DFT results

Compound; Space group; System; Theory; Remark; Volume [Å³/atom]; measured
cubic Laves phase ZrNi₂; -; at a pressure of 3 GPa; PET-OMat-S (machine-learned potential); -; 13.7; ZrNi2 (Fd-3m) at ambient pressure: volume = 13.84 Å³/atom (diffraction)
MoAsBr; P6̄m2; -; PBE+D3(BJ); -; 19.2; -
ZrVC2; P4/mmm; -; PBEsol; -; 10.8; -
ordered Ba₀.₅Sr₀.₅TiO₃; P4mm; uniaxial [100] strain of +1.2%; r2SCAN+D3(BJ); -; 12.4; -
AgCuAl₂; Cm; uniaxial [001] strain of -0.8%; PBE; -; 15.4; -
GeSi5N8; I-4; -; GFN1-xTB (tight binding); -; 10.6; -
AuIn₈Sb; C222; -; PBE; -; 27.6; -
In₃NP₂; Immm; -; PBE; -; 18.5; -
Bi2Pd; I4/mmm; -3.6% uniaxial strain along [110]; PBE+D3(BJ); -; 23.9; unstrained Bi2Pd (I4/mmm): volume = 24.46 Å³/atom (diffraction)
Mn₃Ni₃AsP₂; P6̄2m; -; PBE; not the ground state; 12.1; -
w-BAs; -; -; r²SCAN; -; 13.7; BAs (F-43m): volume = 13.63 Å³/atom (diffraction)
CdSnO₂; P2₁/m; at a pressure of 8 GPa; PBE; -; 15.9; -
ordered W₀.₅Mo₁.₅N; C2/m; (010) plane strained biaxially by -2%; SevenNet-l3i5 (machine-learned potential); -; 11.9; -
SnPt₂Se₆; P3̄m1; -; PBE+D3(BJ); -; 21.6; -
RbWAs₂F; P4/mmm; -; PBE; -; 22.1; -
ordered Ga₀.₅Al₀.₅As; Pmn2₁; -; GFN1-xTB (tight binding); -; 22.8; -